Simulation summary

CdZn3O4 (space group Amm2) | PBE | cell volume per atom: 14.1 Å^3/atom
GeSSe (space group P3m1) | PBE+D3(BJ) | cell volume per atom: 20.8 Å^3/atom
InAlO3 (space group R32) | MACE-MPA-0 (machine-learned potential) | cell volume per atom: 10.8 Å^3/atom
GaAlAsSb (space group P3m1), -0.5% uniaxial strain parallel to [1-100] | PBE | cell volume per atom: 26.7 Å^3/atom
Ge2Sn (space group P-3m1) | PBE | cell volume per atom: 28.1 Å^3/atom
FePtPdNi (space group Pmmm), (010) in-plane biaxial strain of -1.2% | SevenNet-0 (machine-learned potential) | cell volume per atom: 13.5 Å^3/atom
P2TeO8 (space group Pnnm), initialized in the P21/c phase | PBE+D3(BJ) | cell volume per atom: 12.3 Å^3/atom
MnWP2O8 (space group P21/m) | PBE+U | cell volume per atom: 12.9 Å^3/atom
beta-LuBO3, (0001) in-plane biaxial strain of +1% | PBE+D3(BJ) | cell volume per atom: 11.5 Å^3/atom [experiment: unstrained LuBO3 (R-3c): volume = 11.31 Å³/atom (diffraction)]
NbMoCN (space group P3m1) | PBEsol | cell volume per atom: 10.2 Å^3/atom
KMnSiO4 (space group P1) | PBE+U | cell volume per atom: 15.5 Å^3/atom
SnO2 (space group P42/nmc) | r2SCAN | cell volume per atom: 11.4 Å^3/atom [experiment: SnO2 (P42/mnm): volume = 11.91 Å³/atom (diffraction)]
CoIrNi2CuAl5 (space group Pm) | SevenNet-0 (machine-learned potential) | cell volume per atom: 12.7 Å^3/atom
LaCuOS (space group P4/nmm) | PET-OMAD-S (machine-learned potential) | cell volume per atom: 16.3 Å^3/atom [experiment: volume = 17.00 Å³/atom (diffraction)]
Pb2ZrTiO6 (space group I4mm), (001) in-plane biaxial strain of -1.6% | r2SCAN | cell volume per atom: 13.6 Å^3/atom
GeTiO4 (space group Cmmm) | rigid-ion Morse (force field) | cell volume per atom: 9.9 Å^3/atom